crystal & symmetry & system & method & remark & result & observed \\
\hline
Cd3ZnTe2Se2 & #35 & - & GGA-PBE & - & cell parameter a 8.886 Å; cell parameter along the b axis 8.944 Å; lattice parameter c 6.285 Å; volumetric mass density 5.424 g cm⁻³; average nearest-neighbor distance 2.636 Å; min. Se–1NN distance 2.531 Å & - \\
SnZrS2Se2 & #164 & - & PBE+D3(BJ) & - & mean atomic volume 23.3 A^3/atom & - \\
Hf4CN2 & #67 & pressurized to 5 GPa & GGA-PBEsol & - & density of electronic states g(E) within roughly 0.4 eV on either side of the Fermi level 0.462 states/eV per atom & - \\
MgZn6O7 & R3m & - & rev-vdW-DF2 & - & theoretical minimum direct energy gap 0.907 eV & - \\
Ag4Cu3Al & #25 & - & GGA-PBE & - & density of electronic states g(E) within roughly 0.2 eV on either side of the Fermi level 0.291 states/eV per atom & - \\
MoSiC2 & P-4m2 & +2% biaxial strain in the (001) plane & PET-OMAD-S (machine-learned potential) & - & mean atomic volume 11.7 A^3/atom & - \\
fluorite-type LaH2 & Fm-3m & - & TPSS & - & density of electronic states g(E) within roughly 0.2 eV on either side of the Fermi level 0.308 states/eV per atom; avg. Fermi velocity vF 5.252 10⁵ m/s & - \\
PdNi3Si4 & #6 & - & PET-OMat-S (machine-learned potential) & without LO-TO splitting & top zone-centre optical mode 405 cm⁻¹ & - \\
Ga2Al2SbPAs2 & Aem2 & -4.5% biaxial strain in the (010) plane, other dimensions held & r2SCAN meta-GGA & - & direction-averaged hole mass mh (harmonic mean) 0.222 m_e; strain energy 58.97 meV/atom; average of the two in-plane principal stresses (tension taken as positive) -9.656 GPa & - \\
GaAl4P5 & #44 & - & GGA-PBEsol & - & mean atomic volume 20.4 A^3/atom & - \\
Ge5SnSiC5 & #6 & +1% [010] uniaxial strain & MACE-MPA-0 (machine-learned potential) & - & strain energy 0.578 meV/atom; applied uniaxial stress (σ > 0 for tension) 1.244 GPa & - \\
PtPdSi2 & #31 & -1% [010] uniaxial strain & GGA-PBE & - & density of electronic states g(E) within roughly 0.2 eV on either side of the Fermi level 0.244 states/eV per atom; strain energy 0.963 meV/atom; applied uniaxial stress (σ > 0 for tension) -1.966 GPa & - \\
Ag3Zn3CdSn & #25 & +1.6% equibiaxial strain in (100) & GGA-PBE & doubtful: the k-mesh, or the interpolation on it, may be too coarse & density of electronic states g(E) within roughly 0.2 eV on either side of the Fermi level 0.299 states/eV per atom & - \\
PbSi7C8 & #156 & pressurized to 12 GPa & DFT-LDA & - & cell parameter a 3.083 Å; lattice parameter c 20.37 Å; volumetric mass density 4.951 g cm⁻³; average nearest-neighbor distance 1.859 Å; min. C–1NN distance 1.793 Å; distance from C to its farthest first-shell neighbor 1.881 Å & - \\
2H-zinc monosulfide & - & +0.75% [0001] uniaxial strain & PET-OMat-S+D3(BJ) (machine-learned potential) & without LO-TO splitting & top zone-centre optical mode 333 cm⁻¹ & unstrained ZnS (F-43m): highest zone-centre phonon 277 cm⁻¹ (Raman scattering at room temperature) \\
CoPdGe & #156 & - & GGA-PBE & - & formation energy per atom 0.00 eV/atom & - \\
B2NP & #156 & +3% [0001] uniaxial strain & GGA-PBEsol & without LO-TO splitting & top zone-centre optical mode 892 cm⁻¹ & - \\
Cs2RbFeF5 & #127 & - & r2SCAN meta-GGA & - & maximum site-projected spin moment 3.700 μ_B & - \\
Ag2TaNbS6 & #26 & - & GGA-PBE & - & direction-averaged hole mass mh (harmonic mean) 1.112 m_e & - \\
Sc3Al2N5 & #71 & - & MACE-MPA-0 (machine-learned potential) & - & formation energy per atom -1.60 eV/atom & - \\
Cr3MnSe4 & #10 & - & HSE06 hybrid DFT & - & maximum site-projected spin moment 4.306 μ_B & - \\
Si2GeO6 & #21 & pressurized to 20 GPa & GGA-PBE & - & theoretical minimum direct energy gap 3.398 eV & - \\
C4Si & #166 & - & r2SCAN meta-GGA & - & Debye temperature from elastic wave velocities 1534 K & - \\
In3P2As & #44 & - & GGA-PBE & doubtful & Debye temperature from elastic wave velocities 263.5 K & - \\